{"formula": "NbWCN", "sg": "Pmm2", "case": "-1.5% biaxial strain in the (010) plane", "xc": "rev-vdW-DF2", "mean atomic volume [Å^3/atom]": 11}
{"formula": "tetragonal TiAlCu2", "sg": "No. 99", "xc": "r²SCAN", "remark": "doubtful: it includes the strain energy of another functional's geometry", "heat of formation [eV atom⁻¹]": -0.2}
{"formula": "tetragonal Sr2ZrHfO6", "sg": "No. 87", "xc": "GGA-PBEsol", "calculated band gap [eV]": 3.9}
{"formula": "orthorhombic Mn5FeGe2", "sg": "No. 38", "xc": "LDA (VWN)", "net magnetization [μB per atom]": 1.7}
{"formula": "trigonal W2Mo2Se3Te5", "sg": "No. 156", "case": "biaxially strained by +0.8% in the (0001) plane", "xc": "rev-vdW-DF2", "E_strained − E_unstrained [meV atom⁻¹]": 1.520, "mean in-plane stress σ_∥ (positive = tensile) [GPa]": 1.355}
{"formula": "VAsCl", "sg": "P3m1", "case": "+3% biaxial strain in the (0001) plane, other dimensions held", "xc": "PBE+D3(BJ)", "mean distance to the closest neighbouring atom [Å]": 2.444, "shortest V–neighbor distance in the first coordination shell [Å]": 2.414, "longest V bond length in the first coordination shell [Å]": 2.515}
{"formula": "rhombohedral Sc2YAlO6", "sg": "No. 146", "xc": "LDA", "ρ [g/cm3]": 4.628, "mean distance to the closest neighbouring atom [Å]": 1.968, "unit-cell parameter a [Å]": 5.277, "c-axis lattice parameter [Å]": 13.47, "mean bond length between the Y site and its 6 nearest neighbours [Å]": 2.283}
{"formula": "tetragonal Ta3Mo3N4", "sg": "No. 99", "case": "shear strain of +2.25% between the [001] and [110] directions", "xc": "GGA-PBEsol", "mean distance to the closest neighbouring atom [Å]": 2.154, "shortest Mo–neighbor distance in the first coordination shell [Å]": 2.118, "longest Mo bond length in the first coordination shell [Å]": 2.225}
{"formula": "monoclinic ordered Sn0.5Ge0.5F4", "sg": "No. 12", "xc": "LDA", "conduction-band effective mass [m_0]": 0.58}
{"formula": "monoclinic LaYTa2O8", "sg": "No. 3", "case": "+1% axial strain in the [010] direction", "xc": "GGA-PBE", "remark": "doubtful: the result may have an error that comes from the set-up or the analysis", "conduction-band effective mass [m_0]": 1.75}
{"formula": "monoclinic YSc3InN5", "sg": "No. 8", "case": "+2.4% axial strain in the [010] direction", "xc": "LDA", "conduction-band effective mass [m_0]": 0.41}
{"formula": "Ge2SSe", "sg": "Pmc21", "case": "+3% biaxial strain in the (001) plane", "xc": "rev-vdW-DF2", "mean atomic volume [Å^3/atom]": 23}
{"formula": "orthorhombic Ca2MgPdZn", "sg": "No. 44", "xc": "r²SCAN", "remark": "doubtful: it includes the strain energy of another functional's geometry", "heat of formation [eV atom⁻¹]": -0.4}
{"formula": "tetragonal ZrSiS", "sg": "No. 129", "xc": "LDA", "remark": "without LO-TO splitting", "highest-frequency Γ mode without LO–TO splitting [cm-1]": 370, "experiment": "highest zone-centre phonon = 347 cm⁻¹ (tetragonal PbFCl-type, single crystal, 300 K, Raman spectroscopy)"}
{"formula": "rhombohedral SnHfGe2", "sg": "No. 160", "xc": "LAK", "heat of formation [eV atom⁻¹]": 0.2}
{"formula": "orthorhombic ordered Hf0.2Ti0.8N", "sg": "No. 71", "xc": "GGA-PBEsol", "heat of formation [eV atom⁻¹]": -1.9}
{"formula": "MoSSe", "case": "sheet, +2.4% biaxial strain in its plane", "xc": "Stillinger-Weber (force field)", "E_strained − E_unstrained [meV atom⁻¹]": 13.01, "mean in-plane 2D stress (positive = tensile) [N/m]": 2.740}
{"formula": "Hf2TiS3Se3", "case": "sheet", "xc": "GGA-PBE", "EA [eV]": 5.3}
{"formula": "boehmite (HAlO2)", "sg": "No. 36", "xc": "PBE+D3(BJ)", "remark": "without LO-TO splitting", "highest-frequency Γ mode without LO–TO splitting [cm-1]": 3074, "experiment": "highest zone-centre phonon = 3290 cm⁻¹ (boehmite, orthorhombic, powder, 300 K, FTIR)"}
{"formula": "tetragonal RuAl2", "sg": "No. 139", "xc": "revPBE", "mean atomic volume [Å^3/atom]": 14}
{"formula": "rhombohedral ordered CdSe0.5Te0.5", "sg": "No. 160", "xc": "LDA", "mean atomic volume [Å^3/atom]": 30}
{"formula": "monoclinic Ga3AlAs2Bi2", "sg": "No. 8", "xc": "GGA-PBEsol", "lowest zone-center optical phonon frequency (negative if imaginary) [cm-1]": 31.80}
{"formula": "tetragonal Ag3Na5O4", "sg": "No. 139", "xc": "GGA-PBE", "ρ [g/cm3]": 4.228, "mean distance to the closest neighbouring atom [Å]": 2.193, "unit-cell parameter a [Å]": 6.882, "c-axis lattice parameter [Å]": 8.335, "mean bond length between the Ag site and its 2 nearest neighbours [Å]": 2.068}
{"formula": "trigonal Si3C", "sg": "No. 156", "case": "pressure: 3 GPa", "xc": "MEAM (force field)", "remark": "doubtful: it relaxed to a cell whose proportions differ from the given one's by over 8%", "mean atomic volume [Å^3/atom]": 15}
{"formula": "tetragonal MnFeNi2", "sg": "No. 123", "xc": "GGA-PBEsol", "remark": "not the ground state", "unit-cell parameter a [Å]": 3.487, "c-axis lattice parameter [Å]": 3.531, "ρ [g/cm3]": 8.822, "mean distance to the closest neighbouring atom [Å]": 2.466}
{"formula": "orthorhombic Hg2B", "sg": "No. 58", "case": "cell parameters taken from Ag2B", "xc": "GGA-PBE", "calculated band gap [eV]": 0.0}
{"formula": "tetragonal ordered InP0.5As0.5", "sg": "No. 115", "xc": "PBE+D3(BJ)", "remark": "without LO-TO splitting", "highest-frequency Γ mode without LO–TO splitting [cm-1]": 295}
{"formula": "monoclinic Sc4O3Se3", "sg": "No. 10", "xc": "GGA-PBEsol", "calculated min. direct gap [eV]": 0.322}
{"formula": "cubic Laves phase SrPd2", "xc": "r²SCAN", "remark": "without LO-TO splitting", "highest-frequency Γ mode without LO–TO splitting [cm-1]": 211}
{"formula": "orthorhombic TlGaPAs", "sg": "No. 25", "xc": "LDA", "remark": "doubtful", "G_H [GPa]": 34.21, "Young's modulus (Voigt–Reuss–Hill average) [GPa]": 87.47, "VRH Poisson's ratio": 0.278, "longitudinal acoustic velocity (polycrystalline average) [km/s]": 4.140, "v_t (polycrystal) [km/s]": 2.294, "θ_D from the mean sound velocity [K]": 262.8}
{"formula": "monoclinic In2Al2GaP5", "sg": "No. 5", "xc": "GFN1-xTB (tight binding)", "G_H [GPa]": 32.70, "Young's modulus (Voigt–Reuss–Hill average) [GPa]": 85.00}
{"formula": "rhombohedral Sc2MgO4", "sg": "No. 160", "xc": "HSE", "calculated band gap [eV]": 4.6}